Task: estimate the r2SCAN-L result for SrMg3 (#225).
Answer: theoretical electronic band gap 0.00 eV

Task: estimate the r2SCAN result for Ga3AlP2Sb2 (Cmm2).
Answer: formation enthalpy -0.33 eV per atom

Q: What does PBEsol give for BaSr3AsBiO (#107)?
A: The cell volume per atom is 30.1 Å^3/atom.

Task: estimate the r2SCAN+D3(BJ)-ATM result for InHg2KSe4 (#23).
Answer: lowest optical phonon frequency at Γ (imaginary shown as negative) 38.28 cm^-1, average high-frequency dielectric constant 6.057 and direction-averaged n(0) 2.461

Task: estimate the PBEsol0 result for RhNaCs2Cl6 (#225).
Answer: theoretical lowest direct band-gap energy E_dir 3.826 eV

Q: What does r2SCAN give for Pb2CdSn2S5 (R-3m) (+1.5% biaxial strain in the (0001) plane, other dimensions held) (remark: without LO-TO splitting)?
A: The highest optical phonon frequency at Γ is 234 cm^-1.

Task: estimate the MACE-MPA-0 (machine-learned potential) result for CoPtNi2 (#123) (remark: without LO-TO splitting).
Answer: highest optical phonon frequency at Γ 226 cm^-1

Task: estimate the r2SCAN result for Mg4ZnSe5 (I4/m).
Answer: lowest optical phonon frequency at Γ (imaginary shown as negative) -34.34 cm^-1, average high-frequency dielectric constant 6.596 and direction-averaged n(0) 2.568

Q: What does PBEsol give for V6PtNi (Pm-3)?
A: The cell volume per atom is 12.9 Å^3/atom.

Task: estimate the PBEsol result for Gd2O3 (C2/m) (on the lattice of In2O3) (remark: without LO-TO splitting).
Answer: highest optical phonon frequency at Γ 696 cm^-1
Measurements on unstrained Gd2O3 (Ia-3) find a highest zone-centre phonon of 569 cm⁻¹ (powder, Raman).

Q: What does PET-MAD-S 1.6 (machine-learned potential) give for CsFrAt2 (#123)?
A: The bulk modulus B is 7 GPa.

Q: What does r2SCAN give for Ca6InGaO2 (Fm-3m)?
A: The mass density is 3.398 g/cc, the average distance from each atom to its closest neighbor is 2.607 Å, the a-axis lattice constant is 9.631 Å, the average bond length from In to its 12 closest atoms is 3.405 Å and the average bond length from Ga to its 12 closest atoms is 3.405 Å.

Q: What does r2SCAN give for Mo3N (#182)?
A: The theoretical electronic band gap is 0.00 eV.

Task: estimate the HSE06 result for GeTi3C3Sn (Amm2).
Answer: cell volume per atom 16.0 Å^3/atom

Task: estimate the OFR2 result for HfZrCN (P4/mmm).
Answer: cell volume per atom 12.1 Å^3/atom

Task: estimate the HSE06 result for NiSnF6 (R-3) (-3% uniaxial strain along [0001]).
Answer: a-axis lattice constant 5.387 Å, lattice parameter c 13.36 Å, mass density 4.323 g/cc, average distance from each atom to its closest neighbor 1.972 Å, shortest Sn nearest-neighbour distance 1.967 Å and maximum first-shell Sn–neighbour separation r_max 1.967 Å
Experimentally, unstrained NiSnF6 (R-3) has a = 5.15 Å (powder, uncertain last digit).

Task: estimate the GAM result for B3N2P (#119) (-0.8% uniaxial strain along [110]).
Answer: E(ε) − E(0) 0.844 meV atom⁻¹ and axial stress under uniaxial loading (tensile positive) -3.974 GPa

Q: What does optB88-vdW give for Ir3Co2 (I4/mmm)?
A: The theoretical electronic band gap is 0.00 eV.

Q: What does PET-OMat-S+D3(BJ) (machine-learned potential) give for Li6SbAs (#123)?
A: The cell volume per atom is 14.6 Å^3/atom.

Q: What does r2SCAN give for CuLaP (#194) (on the lattice of LaRhP)?
A: The theoretical electronic band gap is 0.00 eV.

Q: What does r2SCAN give for Hf2ScN (P63/mmc)?
A: The mass density is 9.772 g/cc, the average distance from each atom to its closest neighbor is 2.502 Å, the a-axis lattice constant is 3.228 Å, the lattice parameter c is 15.66 Å and the average distance from the Sc site to its 12 nearest neighbors is 3.229 Å.

Q: What does LDA give for SnBrI3 (#4) (at 2 GPa)?
A: The cell volume per atom is 35.2 Å^3/atom.

Q: What does r2SCAN give for SnAuY (#186)?
A: The cell volume per atom is 23.5 Å^3/atom.
When it is measured, the volume is 22.87 Å³/atom (diffraction).

Q: What does AM05 give for AlAuSr2 (#160)?
A: The cell volume per atom is 34.7 Å^3/atom.